Within HSE, the (100) surface plane of K2NiF4-type barium orthostannate (d_slab = 10.4 Å) is found to have a surface energy σ of 0.91 J m-2.

Within rMS-RPBEl, a neutral vacancy on the Si sublattice (8-fold site) in trigonal Hf5 Si4 (space group P-31m, #162) (simulation box of 54 atoms) is found to have a density of states N(E) averaged over approximately EF ± 0.4 eV of 0.459 states/eV per atom.

Within v2-sregTM, a 2D form of monoclinic N2 O6 Pd1 (space group P2_1/c, #14) (1L) is found to have a hole effective mass mh* harmonically averaged over directions of 3.157 m_e.

A 2D form of trigonal stannous bromide (space group P-3m1, #164) (1L) was studied in MS2, where its E_vac − E_CBM equals 4.11 eV.

Neutral In on the Te site (3-fold site) in rhombohedral In1 Te8 Zr4 (space group R-3m, #166) (26 atoms per supercell, pure elements as reference) was studied in r²SCAN, where its E_f equals 2.91 eV.

Within GGA-PBEsol, the (110) surface plane of tetragonal Ca1 Sr8 (space group I4/mmm, #139) (d_slab = 17.6 Å) is found to have a density of states N(E) averaged over approximately EF ± 0.2 eV of 1.206 states/eV per atom.

Within r²SCAN, neutral Be on the W site in tetragonal Be12 W1 (space group I4/mmm, #139) (simulation box of 52 atoms) is found to have an average outward relaxation of the first-neighbor shell around the defect of 0.024 Å and a max. displacement of host atoms of 0.048 Å.

Within r²SCAN, the (100) surface plane of tetragonal Al4 In1 N5 (space group I-4, #82) (d_slab = 3.5 Å) is found to have a valence band maximum below the vacuum level of 5.87 eV.

Pd replacing S in monoclinic sulphur trioxide (space group P2_1/c, #14) (1 out of 8) was studied in HSE, where its calculated largest Eg near the Fermi energy equals 2.657 eV and its calculated ε(lowest unoccupied) − ε(highest occupied) equals 1.888 eV.

A neutral vacancy on the Cu sublattice (site 3 of 4) in trigonal Cu8 In3 Sn1 (space group P3m1, #156) (simulation box of 36 atoms) was studied in r²SCAN, where its average outward relaxation of the first-neighbor shell around the defect equals -0.022 Å and its max. displacement of host atoms equals 0.080 Å.

Within r²SCAN, the (100) surface plane of tetragonal Ir2 Si2 Sr1 (space group P4/nmm, #129) (d_slab = 6.2 Å) is found to have a surface energy σ of 1.36 J m-2.

monoclinic Co4 Pt1 Zn4 (space group Cm, #8) was studied in mBEEF, where its net magnetic moment μ equals 0.69 μB/atom.

Fe replacing Se in 2H beta-gallium(II) selenide (1 out of 16) was studied in r²SCAN+rVV10 (remark: doubtful: the moment doesn't fit the electron count, so bands are partly filled on this k-mesh), where its calculated largest Eg near the Fermi energy equals 0.534 eV and its calculated ε(lowest unoccupied) − ε(highest occupied) equals 0.000 eV. Experiment gives undoped GaSe (P63/mmc) a band gap of 2.01 eV (295 K, photoluminescence peak).

HfTe2Se (space group Pm) was studied in r²SCAN+D3(BJ), where its V/N equals 27.5 Å³/atom.

tetragonal Al1 Co2 Ni1 Pt2 (space group P4mm, #99) was studied in EAM (force field) (remark: doubtful: it relaxed to a cell whose proportions differ from the given one's by over 8%), where its isotropic shear modulus μ (Hill approximation) equals 52.89 GPa, its E_Hill equals 142.1 GPa, its C11 equals 237.9 GPa, its C12 equals 89.85 GPa, its C13 equals 129.6 GPa and its C33 equals 183.5 GPa.

Within M05-2X, Fe replacing Sn in monoclinic C2 Ge3 Si3 Sn2 (space group C2, #5) (1 out of 6) (remark: doubtful) is found to have a calculated largest Eg near the Fermi energy of 1.730 eV and a calculated ε(lowest unoccupied) − ε(highest occupied) of 1.730 eV.

Within r²SCAN, monoclinic Hf1 Rh4 Si4 Ti3 (space group Pm, #6) is found to have a transverse elastic wave velocity in the polycrystal of 3.558 km/s and a Debye temperature from elastic constants of 482.4 K.

Within HSE, a neutral vacancy on the Ru sublattice (next to 1 Ni, 5 Ru and 7 Ta) in orthorhombic Ni1 Ru6 Ta5 (space group Immm, #71) (24 atoms per supercell, pure elements as reference) (remark: doubtful: it includes the strain energy of another functional's geometry) is found to have an E_f of 2.14 eV.

Cu2MnGeS4 (space group Fmm2) was studied in WC, where its density of states N(E) averaged over approximately EF ± 0.4 eV equals 0.124 states/eV per atom, its degree of spin polarisation around EF equals 20.49 % and its max. atomic spin moment ms equals 4.331 μB. In experiments on Cu2MnGeS4 (Pmn21), the ordered moment is 4.3 μB (for Mn, neutron diffraction).

Within PET-MAD-S 1.6 (machine-learned potential), orthorhombic Br1 Cs4 F3 (space group Pmmm, #47) is found to have a highest phonon frequency at q = 0 for the cell used in the calculation of 198.5 1/cm.

Within GGA-PBEsol, antifluorite potassium hexabromorhenate(IV) (space group Fm-3m, #225) (remark: not the ground state) is found to have a net magnetic moment μ of 0.33 μB/atom.

Within r²SCAN+rVV10, Bi replacing Te (next to 3 Ge and 3 Sb) in monoclinic Ge1 Sb2 Se2 Te2 (space group Cm, #8) (1 out of 12) is found to have a cell parameter a of 7.114 Å, a lattice parameter b of 4.125 Å, a unit-cell edge length c of 27.16 Å, an average bond length at the dopant site (6 nearest neighbors) of 3.098 Å and a change in cell volume per atom of -0.490 %.

HfTi3Si4 (space group Pmc21) was studied in r²SCAN, where its cell parameter a equals 7.327 Å, its lattice parameter b equals 5.061 Å, its unit-cell edge length c equals 6.622 Å, its mass per unit volume equals 5.876 g cm⁻³, its nearest-neighbor distance averaged over all atoms equals 2.492 Å and its shortest interatomic contact equals 2.381 Å.

Within r²SCAN, monoclinic Mg1 Mo2 O8 Zn1 (space group P2, #3) is found to have a cell parameter a of 4.685 Å, a lattice parameter b of 5.715 Å and a unit-cell edge length c of 4.886 Å.